Computed values

| compound | space group | system | theory | remark | result | measured |
|---|---|---|---|---|---|---|
| Ti₅Sb₃ | P6₃/mcm | - | r2SCAN+rVV10 | - | cell volume per atom 19 Å3/atom | Ti5Sb3 (Pnma): volume 19.00 Å³/atom (diffraction) |
| AgHg₂InSe₄ | I4̄2m | - | HSE06 | - | computed smallest direct band-gap energy E_g,dir 0.36 eV; computed E_gap with SO coupling 0.27 eV | - |
| TiNb4C4 | Cm | - | r2SCAN | - | cell volume per atom 12 Å3/atom | - |
| TiV2O4 | C2/m | (101) surface | r2SCAN+rVV10 | - | specific surface energy 1.6 J m⁻² | - |
| TlLaTe4 | P4/nbm | elements: metals | r2SCAN+rVV10 | - | ΔE for the lowest-energy site swap of two unlike atoms 0.88 eV | - |
| Ti₅VC₅ | C2/m | interstitial Pd | r2SCAN | - | binding energy (BE) of one additional Pd atom -3.52 eV; relaxation volume of one Pd interstitial 12.8 Å³; M_tot(host cell + one Pd atom) − M_tot(host cell) 0.00 Bohr magnetons | - |
| Dy₄AsTe₃ | Cmmm | - | r2SCAN+rVV10 | - | bulk elastic modulus 72 GPa | - |
| ZnMnFe₄O₈ | F4̄3m | - | r2SCAN+U | - | net magnetic moment μ 1.1 μ_B/atom | Mn0.5Zn0.5Fe2O4 (alloy, spinel, Fd-3m): saturation moment per atom 1 μB |
| YAgW2O8 | C2/m | - | r2SCAN+rVV10 | - | crystal elongation from the Wulff construction 1.26; flatness of the Wulff polyhedron 1.01; fractional area of the dominant set of symmetry-equivalent faces on the Wulff polyhedron 53 %; weighted surface energy of the Wulff shape 0.81 J m⁻²; formation energy ΔE_f for a 5 nm crystallite -2.421 eV/atom; degree of sphericity of the equilibrium crystal habit 0.862 | - |
| HfNb4C4 | I4/m | (001) surface | RPBE | - | O adsorption energy (RPBE) -1.773 eV | - |
| Mg6MnO8 | Fm-3m | (210) surface | r2SCAN+U+rVV10 | - | specific surface energy 2.1 J m⁻² | - |
| CdZnSn₂Sb₄ | I4̄ | interstitial C | r2SCAN+rVV10, against HSE06's band edges | - | donor ionization energy ΔE_D from the conduction band edge 0.26 eV; depth of the defect's deepest level from the nearer band edge 0.09 eV | - |
| Zr3B4 | Immm | - | r2SCAN | - | bulk elastic modulus 197 GPa | - |
| indium(I) tetrafluoroborate (InBF₄) | Pnma | (100) surface plane | r2SCAN+rVV10 | perhaps lowered by a distortion | specific surface energy 0.2 J m⁻² | - |
| Ba₂MnTiO₆(011̄2) surface | R3̄m | on: anion | r2SCAN+U | - | E_ads(H) on an anion -2.00 eV | - |
| Ti₃Ni₄Ga₂(112̄0) surface | R3̄m | spin polarisation off | r2SCAN | - | specific surface energy 1.8 J m⁻² | - |
| Ir₄ZnGa₃ | P4/mmm | - | r2SCAN | - | net magnetic moment μ 0.0 μ_B/atom | - |
| BaNd₂ZnO₅(102) surface | I4/mcm | - | r2SCAN+rVV10 | - | specific surface energy 1.3 J m⁻² | - |
| Al₄Sb₃As | P4̄3m | - | HSE06+D3 | - | cell volume per atom 27 Å3/atom | - |
| Mg₃Te₂Se | Cc | - | an optimally tuned hybrid (PBE-based, with a spin-orbit correction) | - | computed optimally tuned hybrid-functional separation between the lowest direct gap and the fundamental gap 0.00 eV | - |
| Cs12Hg11ZnSb12Se36 | Cm | - | HSEsol | - | cell volume per atom 32 Å3/atom | - |
| alpha-SnSe | Pnma | - | optB86b-vdW | - | mass density 6.08 g/cm³; decomposition energy (negative if stable) -91 meV atom⁻¹ | density 6.2 g/cm³ |
| CaCdW2O8 | I-4 | - | r2SCAN | - | cell volume per atom 13 Å3/atom | - |
| ZnAlAsS | R3m | - | HSE06 | - | computed smallest direct band-gap energy E_g,dir 2.22 eV; computed E_gap with SO coupling 2.12 eV; mass density 3.85 g/cm³; decomposition energy (negative if stable) 2 meV atom⁻¹ | - |